Calculated properties

Compound & Symmetry & Case & Method & Remark & Result & expt. \\
\hline
Ga₃TeSe₂ & - & 2D sheet & DFT-r2SCAN & doubtful: it includes the strain energy of another functional's geometry & E_mix (reference: GaSe and GaTe sheets of the same type) 6.670 meV atom⁻¹ & - \\
InGa₂Al₃N₆ & Cm, no. 8 & neutral O at an interstitial site, 36-atom supercell & HSE06@PBE & - & calculated maximum gap around the Fermi energy 3.278 eV; calculated gap between the highest occupied and lowest unoccupied levels 3.278 eV & - \\
MgZnO₂ & Cm, no. 8 & at a (101̄0) biaxial strain of -2% & TASK & - & calculated maximum gap around the Fermi energy 3.267 eV; calculated gap between the highest occupied and lowest unoccupied levels 3.267 eV & Mg0.5Zn0.5O (alloy): band gap = 4.5 eV (film, metastable solid solution) \\
SnGe₂ & P6̄m2, no. 187 & neutral Ge interstitial, Sn-rich limit, 36-atom supercell & DFT-PBE & - & ΔEf 1.7 eV & - \\
HfTaC2 & R-3m & Sc substituting for Ta, 25% Sc & optB88-vdW & - & average DOS within approximately ±0.4 eV of the Fermi level 0.205 states/eV per atom & - \\
Ga2Al3P4As & Cm & - & DFT-PBEsol & without LO-TO splitting & highest-frequency Γ mode without LO–TO splitting 437 1/cm & - \\
TaGe2 & P6222 & (0001) surface, 4.5 Å film & DFT-PBE & - & vacuum work function 4.4 eV & - \\
Mg₂CdZnO₄ & Cm, no. 8 & (010) facet, 5.1-Å-thick slab & DFT-r2SCAN & doubtful: it includes the strain energy of another functional's geometry & specific surface energy 1.2 J/m^2 & - \\
MnFeNi₂ & Pmmm, no. 47 & (110) facet, 8.1-Å-thick slab & DFT-PBEsol & not the ground state & specific surface energy 2.5 J/m^2 & - \\
Ti2Si3C5 & R3m & N substituting for C (site 3 of 5), 20% N & SCAN & doubtful: this method may have relaxed the cell to another structure than the given one & calculated gap between the highest occupied and lowest unoccupied levels 0.000 eV & - \\
PtSSe & P3m1 & - & DFT (LDA) & - & average DOS within approximately ±0.4 eV of the Fermi level 0.206 states/eV per atom & - \\
ZrPtSi₂ & Pmc2₁, no. 26 & - & DFT-PBEsol & - & atomic volume 16 Å³/atom & - \\
MoGeSi & I4mm, no. 107 & Ga substitutional on Si, 1/9 substitution & DFT-PBEsol & - & substitutional energy 0.5 eV & - \\
NaTaO₃ & R3̄, no. 148 & - & DFT-PBEsol & - & ε(0) 12 & NaTaO3 (Pnma): static permittivity = 113.8 (polycrystal, microwave measurement at 3.52 GHz) \\
LiRuGa2 & Fm-3m & (110) surface, 6.4 Å film & DFT-PBE & - & vacuum work function 4.3 eV & - \\
AgCu5Sn2 & Pmm2 & Cd substituting for Sn (site 1 of 2), 12.5% Cd & DFT-r2SCAN & - & cell length a 4.324 Å; b lattice parameter 5.732 Å; c 4.787 Å; average distance from the impurity site to the 12 nearest atoms 2.814 Å; per-atom volume change ΔV/V0 -0.543 % & - \\